Crystal & Space group & Case & Theory & Remark & Result & measured \\
\hline
monoclinic InGaAlSb$_2$As & Pm, no. 6 & - & rSCAN & doubtful: the gap is so narrow that the bands may be crossed or inverted & theoretical E$_g$ 0.1 eV & - \\
GaAl & R-3m & Pb substituting for Ga, 1 in 25 & PBE+D3 & - & density of electronic states g(E) within roughly 0.4 eV on either side of the Fermi level 0.392 states/eV per atom & - \\
zinc-blende ZnS (110) & - & 5.8 Å film & HSE06@PBE & - & valence band maximum below the vacuum level 6.9 eV & ionisation energy 7.5 eV ((110) face, photoemission) \\
γ-InSe & R3m & - & PET-OMat-S+D3(BJ) (machine-learned potential) & - & volume 29 Å^3/atom & - \\
trigonal intermetallic SrMg$_2$Bi$_2$ (11-20) & P-3m1, no. 164 & 4.8 Å film & GGA-PBEsol & - & E$_{surf}$ 0.5 J/m^2 & - \\
hexagonal ZrGe (zirconium monogermanide) & P6$_3$/mmc, no. 194 & (10-10) face, 13.2 Å film & GGA-PBE & doubtful & density of electronic states g(E) within roughly 0.2 eV on either side of the Fermi level 0.284 states/eV per atom & - \\
cubic NaLiSe (sodium lithium selenide) & F-43m, no. 216 & (110) face, 18.4 Å film & GGA-PBE & doubtful: the cells may differ in a second way, such as a distortion that only some of them made, so their differences needn't come from the stated change & E$_{vac}$ − E$_{CBM}$ 2.2 eV & - \\
hexagonal WSiC$_2$ (10-10) & P6$_3$mc, no. 186 & 10.8 Å film & GGA-PBE & - & density of electronic states g(E) within roughly 0.2 eV on either side of the Fermi level 0.305 states/eV per atom & - \\
BaSrH3NSe6 & P-62c & - & GGA-PBE & - & maximum zone-centre vibrational frequency of the computational cell 2259 cm⁻¹ & - \\
orthorhombic Zr$_2$CSi & Pmc2$_1$, no. 26 & - & GGA-PBEsol & - & density of electronic states g(E) within roughly 0.4 eV on either side of the Fermi level 0.305 states/eV per atom & - \\
triclinic Sn$_2$GeSiO$_8$ & P-1, no. 2 & - & WC & - & E$_f$ -1.9 eV per atom & - \\
perovskite sodium zinc fluoride (001) & - & 8.1 Å film & HSE06@PBE & - & theoretical min. direct gap 6.123 eV & - \\
alpha-gallium oxide (10-11) & - & 6.3 Å film & HSE06@PBE & - & valence band maximum below the vacuum level 8.9 eV & - \\
rhombohedral intermetallic FeCo$_6$ & R-3m, no. 166 & - & GGA-PBEsol & - & total magnetic moment per atom 1.7 μB per atom & - \\
orthorhombic Ta$_2$WMoSi$_8$ (tantalum tungsten molybdenum silicide) & Cmm2, no. 35 & - & RPBE & doubtful: it includes the strain energy of another functional's geometry & E$_f$ -0.4 eV per atom & - \\
stishovite (silica) & - & - & LDA & - & theoretical E$_g$ 5.4 eV & optical gap 8.75 eV (single crystal, 290 K, optical absorption threshold) \\